- Ti2Ru in P4/mmm, #123: MN15-L electronic density of states near the Fermi level (within about 0.2 eV) 0.779 states/eV per atom
- C54 titanium disilicide, biaxially strained by +0.8% in the (100) plane: r²SCAN electronic density of states near the Fermi level (within about 0.2 eV) 0.351 states/eV per atom, orientationally averaged unscreened plasma frequency 5.266 eV, ρ × λ (directional average) 12.22 10⁻¹⁶ Ω m², energy difference ΔE with respect to the unstrained lattice 2.185 meV atom⁻¹, average in-plane stress (tensile positive) 2.993 GPa [experimental value: unstrained TiSi2 (Fddd): plasma energy 4.2 eV (Drude fit to optical constants)]
- Zn5AgSi in P4/mmm, #123: HSE06 electronic density of states near the Fermi level (within about 0.2 eV) 0.191 states/eV per atom
- Ir3Zn in P4/mmm, #123: HSE06 electronic density of states near the Fermi level (within about 0.2 eV) 0.513 states/eV per atom, avg. Fermi velocity v_F 6.472 10⁵ m/s, Voigt–Reuss–Hill shear modulus 146.4 GPa, Young's modulus (Voigt–Reuss–Hill average) 374.0 GPa, elastic constant C11 569.4 GPa, elastic constant C12 118.9 GPa
- La4In2O in I4/mmm, #139: BLYP electronic density of states near the Fermi level (within about 0.2 eV) 0.787 states/eV per atom
- V6PtZn in Pm-3: r²SCAN (remark: doubtful: the average over energy may be far from the value at the Fermi level itself, and can even change the other way) electronic density of states near the Fermi level (within about 0.2 eV) 1.144 states/eV per atom
- layered LiMoO2 in R-3m, at 2 GPa: PBEsol electronic density of states near the Fermi level (within about 0.2 eV) 0.238 states/eV per atom, avg. Fermi velocity v_F 6.654 10⁵ m/s
- MgGaP in P4/nmm, #129: MS-B86bl electronic density of states near the Fermi level (within about 0.2 eV) 0.370 states/eV per atom
- VMoNbS6 in Cm, #8, (001) in-plane biaxial strain of +2%, no out-of-plane cell relaxation: rVV10 electronic density of states near the Fermi level (within about 0.2 eV) 0.511 states/eV per atom, energy difference ΔE with respect to the unstrained lattice 10.66 meV atom⁻¹, average in-plane stress (tensile positive) 4.212 GPa
- VRhSb in F-43m, #216: r²SCAN+SOC electronic density of states near the Fermi level (within about 0.2 eV) 0.700 states/eV per atom, maximum atom-resolved spin moment 1.263 μB, highest atom-resolved orbital moment m_L in absolute value 0.021 μB
- MoGeSi in P4/mmm, #123: LDA electronic density of states near the Fermi level (within about 0.2 eV) 0.158 states/eV per atom
- La2NiP2 in I4/mmm, #139, biaxially strained by +3% in the (100) plane: r²SCAN-L electronic density of states near the Fermi level (within about 0.2 eV) 0.285 states/eV per atom, energy difference ΔE with respect to the unstrained lattice 14.48 meV atom⁻¹, average in-plane stress (tensile positive) 3.556 GPa
- EuLa2Ga3 in P4/mmm, #123: WC electronic density of states near the Fermi level (within about 0.2 eV) 1.213 states/eV per atom, near-E_F spin polarization 28.00 %, maximum atom-resolved spin moment 6.696 μB
- WNbCSi in Pmm2, #25, lattice fixed to that of WMoCSi: r²SCAN electronic density of states near the Fermi level (within about 0.2 eV) 0.543 states/eV per atom, avg. Fermi velocity v_F 3.697 10⁵ m/s, orientationally averaged unscreened plasma frequency 4.594 eV, ρ × λ (directional average) 11.06 10⁻¹⁶ Ω m²
- Heusler ScPd2Sn in Fm-3m, +3% uniaxial strain along [001]: SCAN+rVV10 electronic density of states near the Fermi level (within about 0.2 eV) 0.438 states/eV per atom, avg. Fermi velocity v_F 5.269 10⁵ m/s, energy difference ΔE with respect to the unstrained lattice 1.578 meV atom⁻¹, uniaxial normal stress (compression negative) 0.823 GPa
- Mn2PtPd in P4/mmm: r²SCAN+rVV10 (remark: not the ground state) electronic density of states near the Fermi level (within about 0.2 eV) 0.274 states/eV per atom, avg. Fermi velocity v_F 8.391 10⁵ m/s, near-E_F spin polarization -10.99 %, maximum atom-resolved spin moment 4.121 μB [experimental value: ordered moment 4.093 μB (L1_0 (CuAu-I type), Pt/Pd disordered, for Mn, 296 K, neutron powder diffraction)]
- Zr3V2CN4 in P3m1, #156: r²SCAN electronic density of states near the Fermi level (within about 0.2 eV) 0.359 states/eV per atom, near-E_F spin polarization 0.84 %, maximum atom-resolved spin moment 0.558 μB
- VMoP2 in P-3m1, #164: SCAN+rVV10 electronic density of states near the Fermi level (within about 0.2 eV) 0.407 states/eV per atom, avg. Fermi velocity v_F 4.210 10⁵ m/s
- LaHg3Al in I4mm, +0.5% biaxial strain in the (001) plane: PBEsol electronic density of states near the Fermi level (within about 0.2 eV) 0.423 states/eV per atom, energy difference ΔE with respect to the unstrained lattice 0.292 meV atom⁻¹, average in-plane stress (tensile positive) 0.420 GPa
- Mg2Si (magnesium silicide) in P4/nmm, #129: PBEsol electronic density of states near the Fermi level (within about 0.2 eV) 0.286 states/eV per atom, Voigt–Reuss–Hill shear modulus 32.63 GPa, Young's modulus (Voigt–Reuss–Hill average) 82.04 GPa, elastic constant C11 92.28 GPa, elastic constant C12 34.52 GPa, elastic constant C13 29.98 GPa [experimental value: Mg2Si (Fm-3m): shear modulus 47.6 GPa (single crystal, isotropic average of measured single-crystal elastic constants), Young's modulus 117 GPa]
- CaIrSn3 in I4mm, #107: PBEsol electronic density of states near the Fermi level (within about 0.2 eV) 0.366 states/eV per atom, Voigt–Reuss–Hill shear modulus 14.48 GPa, Young's modulus (Voigt–Reuss–Hill average) 40.90 GPa, elastic constant C11 111.7 GPa, elastic constant C12 46.78 GPa, elastic constant C13 68.74 GPa
- Sr2RhZn in Amm2, #38: r²SCAN electronic density of states near the Fermi level (within about 0.2 eV) 0.475 states/eV per atom, avg. Fermi velocity v_F 4.496 10⁵ m/s, orientationally averaged unscreened plasma frequency 3.470 eV, ρ × λ (directional average) 22.66 10⁻¹⁶ Ω m²
- Y3ZrO in Pm-3m, #221: LDA electronic density of states near the Fermi level (within about 0.2 eV) 1.095 states/eV per atom
- C15 ZrCo2 in Fd-3m, +1.6% uniaxial strain along [001], other dimensions held: TM electronic density of states near the Fermi level (within about 0.2 eV) 1.290 states/eV per atom, energy difference ΔE with respect to the unstrained lattice 3.282 meV atom⁻¹, uniaxial normal stress (compression negative) 4.847 GPa